1. zinc-blende CdS (F-43m), -1% uniaxial strain along [110]: PET-OMAD-S (machine-learned potential) volume per atom 24.7 Å³ per atom; vs lab value: unstrained CdS (F-43m): volume 24.81 Å³/atom (diffraction)
2. Ta2FeMo2Ni (C2/m): PBEsol volume per atom 14.5 Å³ per atom
3. orthorhombic magnesium selenide (MgSe) (Pmmn, #59): PET-OMAD-S (machine-learned potential) (remark: without LO-TO splitting) maximum zone-center phonon frequency (no LO-TO splitting) 328 1/cm
4. tetragonal TiPd2 (I4/mmm, #139), +3% strain applied along the [100] axis: vdW-DF2 volume per atom 16.8 Å³ per atom
5. rhombohedral NbMo6 (R-3m, #166): PET-OMat-S (machine-learned potential) Voigt–Reuss–Hill shear modulus 101.5 GPa, aggregate Young's modulus Y (VRH) 266.6 GPa, C11 366.4 GPa, C12 165.2 GPa, C13 181.4 GPa, C33 349.0 GPa
6. Sr3BrCl5 (Amm2): PET-OMat-S (machine-learned potential) volume per atom 28.5 Å³ per atom
7. orthorhombic Y2RuSi (Amm2, #38): HSE06 formation enthalpy -0.73 eV/atom
8. hexagonal K2Be2PAs (P-6m2, #187): N12 bulk modulus 46 GPa
9. cubic MgLaAg2 (Fm-3m, #225): r2SCAN mean density of states in a window of roughly ±0.2 eV centred on EF 0.903 states/eV per atom, Fermi-surface average of vF 4.201 10⁵ m/s, free-carrier plasma energy averaged over all directions 4.877 eV, ρ0λ averaged over transport directions 9.502 10⁻¹⁶ Ω m²
10. rhombohedral CuTaO3 (R-3, #148): mTASK electron effective mass m* 1.82 m_e
11. BeSO4 (I-4): PBEsol calculated band gap 7.01 eV
12. Mg2HfZr7Zn2 (I4mm): r²SCAN+SOC mean density of states in a window of roughly ±0.4 eV centred on EF 0.802 states/eV per atom
13. tetragonal Bi2Se2Te (I4/mmm, #139): HISS volume per atom 29.8 Å³ per atom; vs lab value: Bi2Se2Te (R-3m): volume 29.43 Å³/atom (diffraction)
14. ZrSn2S2Se4 (P3m1), -2.4% uniaxial strain along [0001]: HSEsol calculated band gap 1.17 eV
15. rhombohedral HgBe4STe4 (R3m, #160): r²SCAN+D3(BJ) formation enthalpy -0.40 eV/atom
16. monoclinic Li2Ba2ZrSeS4 (C2/m, #12): PET-OMat-S (machine-learned potential) shear sound speed (polycrystalline) 2.551 km s⁻¹, θD from elastic constants 288.2 K
17. orthorhombic ZrTaSi2Te2 (Imma, #74): rVV10 bulk modulus 55 GPa
18. La2Ge2S (R-3m): LDA volume per atom 23.3 Å³ per atom
19. tetragonal Ca2ZnSnN (P4/mmm, #123), lattice parameters set to Ca2MgSnN values: AM05 calculated band gap 0.00 eV
20. Ca2MgRh2 (Immm): PBEsol+DMFT largest lasting magnetic moment of any d shell in the paramagnetic regime 0.038 Bohr magnetons, largest instantaneous d-shell moment m_inst 0.939 Bohr magnetons, quasiparticle mass renormalization 1.073
21. Ta2NiAl3 (R-3m): EAM (force field) (remark: doubtful: it relaxed to a cell whose proportions differ from the given one's by over 8%) volume per atom 16.0 Å³ per atom
22. orthorhombic Ni2AuZn (Cmmm, #65): vdW-DF3-opt2 (remark: without LO-TO splitting) maximum zone-center phonon frequency (no LO-TO splitting) 261 1/cm
23. monoclinic Na2HPS4 (Cm, #8): PBEsol electron effective mass m* 1.00 m_e
24. alpha-osmium tetraphosphide (P2_1/c, #14): PBEsol calculated density 6.813 g/cc, mean nearest-neighbor separation 2.214 Å, cell parameter a 4.681 Å, b lattice parameter 4.672 Å, unit-cell edge length c 7.101 Å, cell angle beta (conventional cell) 99.54 °; vs lab value: density 6.78 g/cm³ (r (CdP4 type), 298 K, X-ray density)